1. BeZn3S3Se(11-20) surface in P3m1, 3.7 Å slab: HSE03 ionization potential 6.92 eV
2. AlN in Fm-3m, (001) surface, 6.1 Å film: HSE06@PBE calculated direct gap Eg,dir 4.346 eV; vs experiment: AlN (F-43m): smallest direct gap 5.93 eV (film, spectroscopic ellipsometry)